Q: What does HSE06 give for tetragonal MnIr in P4/mmm?
A: The net magnetic moment is 0.06 μB per atom.

Task: estimate the OFR2 result for tetragonal NpAsTe in P4/nmm.
Answer: net magnetic moment 1.18 μB per atom

Q: What does mBEEF give for tetragonal GaCoRuV in P4mm?
A: The net magnetic moment is 0.30 μB per atom.
In the lab, GaCoRuV (alloy, Pm-3m) shows a saturation moment per atom of 0.21 μB (5 K, VSM magnetisation isotherm up to 40 kOe).

Q: What does PBEsol+SOC give for trigonal IrLaSbO6 in P312?
A: The net magnetic moment is 0.02 μB per atom.